Calculated properties

[HSE06@PBE] MgZnO2 (P3m1), P3m1 order with 12% unlike pairs: calculated band gap Eg = 2.92 eV [observed: MgZnO2 (alloy, P63mc): band gap 4.5 eV (film)]